orthorhombic GeHfO4 in Cmmm; HSEsol; theoretical bandgap energy: 3.25 eV
TaNbO5 in Pm, +2% biaxial strain in the (010) plane; HSE06@PBE; theoretical bandgap energy: 3.91 eV
trigonal YSc2N3 in P-3m1; PBE+D2; theoretical bandgap energy: 0.00 eV
trigonal Nb6WC2N5 in P3m1, (0001) biaxial strain, ε = +1%; LAK; theoretical bandgap energy: 0.00 eV
trigonal InGa2ScN4 in P3m1, uniaxial strain ∥ [0001]: +1%; r²SCAN; theoretical bandgap energy: 1.47 eV
cubic perovskite cesium cadmium fluoride, (001) biaxial strain, ε = +2%; revPBE; theoretical bandgap energy: 3.48 eV
orthorhombic GeSiO4 in Cmmm, (100) biaxial strain, ε = -1%; GGA-PBEsol; theoretical bandgap energy: 3.31 eV
beta-silicon nitride; GGA-PBE; theoretical bandgap energy: 4.19 eV; vs experiment: Si3N4 (amorphous): band gap = 5.0 eV (stoichiometric)
CdHgBe2Se4 in P3m1; HSE06+D3(BJ); theoretical bandgap energy: 1.50 eV
monoclinic InAl2N3 in Cc, (010) biaxial strain, ε = -1.5%; PBE0@PBE; theoretical bandgap energy: 3.96 eV
rhombohedral MgZn2In2O6 in R3m, under biaxial strain of +2.4% in the (0001) plane, other dimensions fixed; GGA-PBE; theoretical bandgap energy: 0.77 eV
zinc-blende ZnS in F-43m, +2.4% shear strain between [001] and [110]; PBE+D4; theoretical bandgap energy: 2.04 eV; vs experiment: unstrained ZnS (β, F-43m): band gap = 3.6 eV (0 K)
monoclinic GaAlB2N4 in Cm, [001] axis strained by +3%, remaining dimensions unchanged; PBE0@PBE; theoretical bandgap energy: 5.71 eV
YGaSc2Al2N6 in C2, at 6 GPa; GGA-PBE; theoretical bandgap energy: 1.24 eV
Mg2TiZrO6 in P4/mcc; r²SCAN; theoretical bandgap energy: 3.06 eV
tetragonal lithium indium oxide in I41/amd, (001) biaxial strain, ε = -1.5%; HSE06@PBE; theoretical bandgap energy: 3.26 eV; vs experiment: unstrained LiInO2 (tetragonal, I41/amd): band gap = 4.0 eV (powder, UV-vis diffuse reflectance)
zinc-blende ZnSe in F-43m, -1.5% biaxial strain in the (110) plane; HSE06@PBE; theoretical bandgap energy: 2.38 eV; vs experiment: unstrained ZnSe (F-43m): band gap = 2.71 eV (direct)
rutile stannic oxide in P42/mnm, relaxed from the Pnnm structure; PBE0@PBE; theoretical bandgap energy: 3.48 eV; vs experiment: band gap = 3.6 eV (300 K, optical)
cubic BZO in Pm-3m, [110] axis strained by -2.4%, remaining dimensions unchanged; GGA-PBE; theoretical bandgap energy: 3.16 eV; vs experiment: unstrained BaZrO3 (cubic perovskite, Pm-3m): band gap = 4.76 eV (UV-visible transmittance)
GeO2 in C2/c; PBE+D3(BJ); theoretical bandgap energy: 2.89 eV; vs experiment: GeO2 (amorphous): optical gap = 5.6 eV (absorption edge, fused glass)
trigonal Zn2SeTe in P3m1; RPBE; theoretical bandgap energy: 0.49 eV; vs experiment: ZnSe0.5Te0.5 (alloy, F-43m): band gap = 2.3 eV
monoclinic Hg3Zn5O8 in Pm; GGA-PBEsol; theoretical bandgap energy: 0.00 eV
WHfTe4, sheet, +0.5% biaxial strain in its plane; HSEsol; theoretical bandgap energy: 0.00 eV
cubic manganese disulfide in Fd-3m, alternating spin-up and spin-down (001) planes; GGA-PBE; theoretical bandgap energy: 0.00 eV; vs experiment: MnS2 (Pa-3): band gap = 2.0 eV (approximate value quoted from Zhou et al.)
trigonal Ti2S3Te in P3m1, constrained to the Mo2S3Te lattice; vdW-DF-cx; theoretical bandgap energy: 0.00 eV
HgSiCSe, 2D form; GGA-PBE; theoretical bandgap energy: 0.00 eV
cubic La3AlB in Pm-3m; MS2; theoretical bandgap energy: 0.00 eV
cubic sodium hydride in Fm-3m, under biaxial strain of +2% in the (001) plane, other dimensions fixed; HSE; theoretical bandgap energy: 4.72 eV
rhombohedral Cs4TiGeCl12 in R-3m, pressurized to 8 GPa; GGA-PBE; theoretical bandgap energy: 2.08 eV
tetragonal CsTlClBr in P4mm; PBE+rVV10L; theoretical bandgap energy: 2.91 eV
orthorhombic GaScAl2O6 in Imm2; HSE; theoretical bandgap energy: 4.47 eV
BN in P-6m2; GW (G0W0 from PBE); theoretical bandgap energy: 5.95 eV; vs experiment: optical gap = 6.04 eV (deep-UV cryogenic micro-photoluminescence of the exciton)